DFT results

Mg2TiGeO6 (#146) (biaxially strained by +1.6% in the (0001) plane) was studied in DFT-PBE, where its theoretical smallest valence-to-conduction band gap at the same k-point equals 3.122 eV. Ce3ZrO8 (#12) (biaxially strained by +0.75% in the (100) plane) was studied in DFT-PBEsol, where its theoretical smallest valence-to-conduction band gap at the same k-point equals 2.029 eV. β-SiC was studied in DFT-PBEsol, where its theoretical smallest valence-to-conduction band gap at the same k-point equals 4.441 eV. Experiment gives it a smallest direct gap of 6.0 eV (3C, 298 K). monoclinic ZrO2 (#14) was studied in HSE06@PBE, where its theoretical smallest valence-to-conduction band gap at the same k-point equals 5.610 eV. Experimentally, it has a smallest direct gap of 5.3 eV (monoclinic, electron energy loss spectroscopy).